## BaZrNi10 in P6/mmm
AM05 results
net moment: 0.26 μB per atom

## Cd2MgSeTe2 in P3m1, biaxial ε_∥ = +1%, (0001) plane
PBE results
volume: 33.7 Å³ per atom

## ZrSSe, sheet
PET-MAD-S 1.6 (machine-learned potential) results
lowest optical phonon at the zone centre (negative if imaginary): 105.3 cm⁻¹

## alpha-B in R-3m, -2.4% biaxial strain in the (10-10) plane, other dimensions held
LDA results
mean electron mass: 2.61 electron masses
expt.: unstrained B (β-rhombohedral, R-3m): electron mass = 4.5 m_e

## cadmium oxide in Fm-3m
PBE+U results
volume: 13.6 Å³ per atom
expt.: volume = 12.94 Å³/atom (diffraction)

## Sc2InHf2N5 in R-3m, -2% uniaxial strain along [11-20]
PBE results
energy relative to the unstrained cell: 5.481 meV/atom
uniaxial stress, positive in tension: -6.657 GPa

## scandium oxide in C2/m, under 4 GPa pressure
r²SCAN results
density: 3.868 g/cm³
mean distance to the nearest neighbour: 2.026 Å
shortest distance from Sc to another atom: 1.994 Å
expt.: Sc2O3 (body-centred cubic, Ia-3) at ambient pressure: density = 3.864 g/cm³

## C7Si5 in P3m1
PET-OMat-S (machine-learned potential) results
energy of formation: 0.43 eV per atom

## ScTaNO in P-6m2, on the lattice of ScTaCO
PBE results
density of states within about 0.2 eV of the Fermi level: 0.656 states/eV per atom

## Mg3Zn4O7 in R3m, R3m chemical order, 29% hetero-pairs
MACE-MPA-0 (machine-learned potential) results
remark: without LO-TO splitting
top optical phonon: 573 cm⁻¹

## Ga2AlPAs2 in Cm
PBEsol results
lattice constant a: 13.12 Å
lattice constant b: 3.956 Å
lattice constant c: 5.592 Å
density: 4.394 g/cm³
mean distance to the nearest neighbour: 2.392 Å
β of the conventional cell: 115.2 °

## MoRu3 in Imm2, ε = +1.5% along [001], all other strain components zero
PBEsol results
density of states within about 0.2 eV of the Fermi level: 0.857 states/eV per atom
mean Fermi velocity: 4.875 10⁵ m/s
energy relative to the unstrained cell: 5.061 meV/atom
uniaxial stress, positive in tension: 7.933 GPa

## VCoSi in F-43m, +2% uniaxial deformation along [001]
PET-OMat-S+D3(BJ) (machine-learned potential) results
volume: 13.0 Å³ per atom
expt.: unstrained VCoSi (Pnma): volume = 12.23 Å³/atom (293 K, diffraction)

## LuOCl in P4/nmm
LDA results
remark: without LO-TO splitting
top optical phonon: 567 cm⁻¹

## rhenium ditelluride in P-3m1
PBEsol results
density of states at the Fermi level: 0.575 states/eV per atom
mean Fermi velocity: 3.627 10⁵ m/s
spin polarisation near the Fermi level: 87.70 %
largest spin moment on one atom: 0.929 μB

## rutile-type iridium oxide, under 2 GPa pressure
r²SCAN results
density of states within about 0.2 eV of the Fermi level: 0.467 states/eV per atom

## ordered Zn0.5Cd0.5WO4 in P2, +1.6% uniaxial deformation along [100]
SevenNet-l3i5 (machine-learned potential) results
volume: 12.5 Å³ per atom

## BiNb2SbS4 in P-3m1, biaxial ε_∥ = -0.5%, (0001) plane
PBEsol results
density of states within about 0.2 eV of the Fermi level: 0.248 states/eV per atom

## Li2CoCl4 in Cmmm, +1.5% uniaxial strain along [010], other dimensions held
SevenNet-l3i5 (machine-learned potential) results
energy relative to the unstrained cell: 0.456 meV/atom
uniaxial stress, positive in tension: 0.491 GPa

## CaCd2P2 in P-3m1
r²SCAN results
shear modulus (Hill average): 37.36 GPa
Young's modulus (Hill average): 93.18 GPa
elastic constant C11: 122.7 GPa
elastic constant C12: 41.20 GPa
elastic constant C13: 32.83 GPa

## La2Ru3Pt3B4 in P6/mmm
PBEsol results
theoretical band gap: 0.00 eV

## NaPt2S3 in R-3m
PBEsol results
volume: 20.3 Å³ per atom

## GaInBN3 in P3m1
WC results
theoretical smallest direct gap: 0.716 eV

## WCrO6 in P21/m, biaxial ε_∥ = +2%, (001) plane
rev-vdW-DF2 results
hole mass (harmonic mean over directions): 1.907 m_e
energy relative to the unstrained cell: 5.191 meV/atom
mean in-plane stress, positive in tension: 3.430 GPa

## GaAl3O6 in Cm, +2% uniaxial strain along [100]
HSE06@PBE results
theoretical band gap: 5.37 eV
expt.: GaAl3O6 (alloy, R-3c): band gap = 7.88 eV (film, XPS energy-loss onset)

## DyMn4Si2 in P42/mnm
PBE results
energy of formation: -0.39 eV per atom

## Mn3FeF8 in P2/m
SevenNet-l3i5 (machine-learned potential) results
lowest optical phonon at the zone centre (negative if imaginary): 61.76 cm⁻¹

## otavite (CdCO3) in R-3c, +4.5% biaxial strain in the (0001) plane
PBEsol results
static permittivity: 10.9

## ordered HgS0.5Te0.25Se0.25 in P-4m2
PBEsol results
energy of formation: -0.15 eV per atom

## IrPdSi2 in Pmn21, +1.5% biaxial strain in the (001) plane
PET-MAD-S 1.6 (machine-learned potential) results
volume: 14.7 Å³ per atom

## cubic cesium tin bromide, biaxial ε_∥ = -0.5%, (110) plane
GLLB-SC results
hole mass (harmonic mean over directions): 0.081 m_e

## ordered CdSe0.5Te0.5 in R3m, lattice parameters set to Hg2SeTe values
LDA results
shear modulus (Hill average): 15.66 GPa
Young's modulus (Hill average): 42.18 GPa
elastic constant C11: 70.76 GPa
elastic constant C12: 35.14 GPa
elastic constant C13: 31.16 GPa
elastic constant C33: 75.82 GPa